Calculated properties

Au2HfS3 (#9) by DFT-PBE => density 6.433 g/cm³, mean distance to the nearest neighbour 2.342 Å, lattice constant a 7.297 Å, lattice constant b 13.93 Å, lattice constant c 6.874 Å, β of the conventional cell 98.93 °
ScTi4TaGa8 (C2/m) by DFT-PBEsol => density of states within about 0.4 eV of the Fermi level 0.680 states/eV per atom
Pb7SeTe6 (#12), (001) biaxial strain, ε∥ = +1.6%, ε⊥ = 0 by DFT-PBEsol => energy relative to the unstrained cell 5.295 meV/atom, mean in-plane stress, positive in tension 1.581 GPa
tetragonal WSi2, biaxial ε∥ = -0.75%, (100) plane by PET-OMat-S (machine-learned potential) (remark: without LO-TO splitting) => top optical phonon 445 cm⁻¹ [observed: WSi2 (I4/mmm): highest zone-centre phonon 450 cm⁻¹ (film, Raman scattering)]
Li2NbOsSe6 (R3) by DFT-PBE => energy of formation -0.47 eV per atom
CaO (#225), same cell size and shape as SrO by revPBE+D3(BJ) => theoretical band gap 3.38 eV [observed: unstrained CaO (rocksalt, Fm-3m): band gap 6.9 eV]
Sr2CoVO6 (#123), at 4 GPa by DFT-PBEsol => density of states within about 0.2 eV of the Fermi level 0.406 states/eV per atom, spin polarisation near the Fermi level -58.60 %
HfSnO4 (#164) by DFT-PBEsol => mean electron mass 0.47 electron masses
BiSbSeTe2, nanosheet, +0.8% in-plane uniaxial strain perpendicular to the shortest lattice vector by DFT-PBE (remark: without LO-TO splitting) => top optical phonon 172 cm⁻¹
CdHgS2 (#156) by Stillinger-Weber (force field) (remark: without LO-TO splitting) => top optical phonon 370 cm⁻¹
Hg8S2Se3Te3 (#6) by Stillinger-Weber (force field) => volume 29.3 Å³ per atom
In2AlAs3 (#156) by DFT-r2SCAN => volume 26.5 Å³ per atom
Ag2VO3 (#14) by PBE+U => volume 14.3 Å³ per atom
PaOBr3 (C2/m), +2.4% shear strain between [100] and [010] by DFT-HSE06 => theoretical band gap 3.15 eV
YAl4N5 (R-3m), +1% biaxial strain in the (10-10) plane by DFT-PBE => volume 9.8 Å³ per atom
TiS2 (P-3m1) by PBE+D3(BJ) => bulk modulus 48 GPa [observed: bulk modulus 45.9 GPa (by x-ray diffraction under pressure)]
Mg2PI (#160) by SevenNet-l3i5+D3(BJ) (machine-learned potential) => volume 28.2 Å³ per atom
BaYFe4O7 (P1) by PBE+U => lattice constant a 6.314 Å, lattice constant b 6.369 Å, lattice constant c 6.409 Å
LiAgF3 (#161) by DFT-PBEsol => density of states within about 0.2 eV of the Fermi level 0.496 states/eV per atom
CdZnF4, sheet, +1.2% uniaxial strain along a shortest lattice vector by HSE06@PBE => ionization potential 10.66 eV
LaFeAl2O6 (R32) by DFT-r2SCAN (remark: not the ground state) => mean electron mass 1.62 electron masses
Al3P2As (#156) by PBE0@PBE => theoretical band gap 2.70 eV
HfNbO4 (#7) by RPBE (remark: doubtful: the average over energy may be far from the value at the Fermi level itself, and can even change the other way) => density of states within about 0.4 eV of the Fermi level 0.406 states/eV per atom
SbTaC2 (R3m) by PBE+D3(BJ) => hole mass (harmonic mean over directions) 0.550 m_e
CsCl-type CsBr by DFT-PBEsol => volume 38.0 Å³ per atom
Co2NCl (#156) by MACE-MPA-0 (machine-learned potential) (remark: doubtful: it relaxed to a cell whose proportions differ from the given one's by over 8%; without LO-TO splitting) => top optical phonon 394 cm⁻¹
Pb2ZrTiO6 (#38) by mBJ (remark: doubtful) => mean electron mass 1.24 electron masses
klockmannite CuSe (#194) by revTPSS => density of states within about 0.4 eV of the Fermi level 0.339 states/eV per atom
wurtzite InN (P63mc) by PET-OMat-S (machine-learned potential) => bulk modulus 119 GPa [observed: bulk modulus 125 GPa (wurtzite, X-ray diffraction)]
TiNbO4 (P-4m2), at 2.5 GPa by DFT-PBE => density of states within about 0.2 eV of the Fermi level 0.672 states/eV per atom, spin polarisation near the Fermi level 89.36 %, largest spin moment on one atom 0.481 μB
trigonal Te, biaxial ε∥ = -2.4%, (0001) plane by PBE+D3(BJ) => lattice constant a 4.194 Å, lattice constant c 6.064 Å, density 6.880 g/cm³, mean distance to the nearest neighbour 2.917 Å, shortest distance from Te to its first shell of neighbours 2.917 Å, longest distance from Te to its first shell of neighbours 2.917 Å [observed: unstrained Te (A8, P3121): a = 4.45, c = 5.88 Å; unstrained Te (hexagonal-rhombohedral, P3121): density 6.25 g/cm³]
PbF2 (Fm-3m), started as Aea2 by DFT-PBEsol => density 7.941 g/cm³, mean distance to the nearest neighbour 2.554 Å, lattice constant a 5.897 Å, shortest distance from Pb to another atom 2.554 Å [observed: density 7.79 g/cm³ (fluorite, 300 K, X-ray density), a = 5.94 Å]